{"formula": "Al3In9S14", "sg": "Pm", "xc": "HSE06", "calculated bandgap [eV]": 0.00}
{"formula": "PdNi", "sg": "R-3m", "case": "(10-10) surface, 4.6 Å film", "xc": "PW91", "calculated bandgap [eV]": 0.00}
{"formula": "CuAgBr2", "sg": "P-4m2", "xc": "PBE", "calculated bandgap [eV]": 0.40}
{"formula": "Al", "case": "(311)-oriented film, about 11 Å thick, with indium in place of the outermost aluminum", "xc": "MS2", "calculated bandgap [eV]": 0.00}
{"formula": "(11-20)-oriented InAl2As3 surface", "sg": "P3m1", "case": "4.1 Å thick", "xc": "HSE06@PBE", "calculated bandgap [eV]": 2.46}
{"formula": "(010)-oriented Mn3As2 surface", "sg": "C2/m", "case": "3.5 Å thick", "xc": "PBEsol", "calculated bandgap [eV]": 0.00}
{"formula": "ZrSeS2", "sg": "Pm", "xc": "HSE06@PBE", "calculated bandgap [eV]": 1.71}
{"formula": "InSe", "sg": "P-1", "xc": "r2SCAN+D3(BJ)", "calculated bandgap [eV]": 1.34, "lab value": "InSe (γ): band gap = 1.25 eV (direct, bulk)"}
{"formula": "BP", "sg": "P63/mmc", "case": "two-dimensional crystal, 2L", "xc": "vdW-DF-C09", "calculated bandgap [eV]": 0.31, "lab value": "bulk BP (sphalerite): band gap = 2.1 eV (298 K, approximate)"}
{"formula": "BaCaZr2O6", "sg": "Fm-3m", "xc": "PBE0@PBE", "calculated bandgap [eV]": 5.81}
{"formula": "Ga6Te3SeS2", "case": "two-dimensional crystal", "xc": "HSE06@PBE", "calculated bandgap [eV]": 1.75}
{"formula": "SnGeSb4Te8", "sg": "C2/m", "case": "sheet, 1 layer", "xc": "HSE06@PBE", "calculated bandgap [eV]": 0.87}
{"formula": "FeB", "case": "(001) film, about 8 Å thick, with Ni for the outermost Fe", "xc": "PBE", "calculated bandgap [eV]": 0.00}
{"formula": "zinc-blende AlP", "sg": "F-43m", "case": "(110) surface, 9.7 Å film", "xc": "PBE0@PBE", "calculated bandgap [eV]": 2.30, "lab value": "bulk AlP (F-43m): band gap = 2.45 eV (300 K)"}
{"formula": "WMoS4", "sg": "Pmma", "case": "sheet, 2 layers", "xc": "PBE+D3(BJ)", "calculated bandgap [eV]": 1.18, "lab value": "WMoS4 (alloy, P63/mmc): band gap = 2.2 eV (1 layer, 300 K, scanning tunnelling spectroscopy)"}
{"formula": "CaBe2Ge2", "sg": "P4/nmm", "xc": "PBEsol", "calculated bandgap [eV]": 0.00}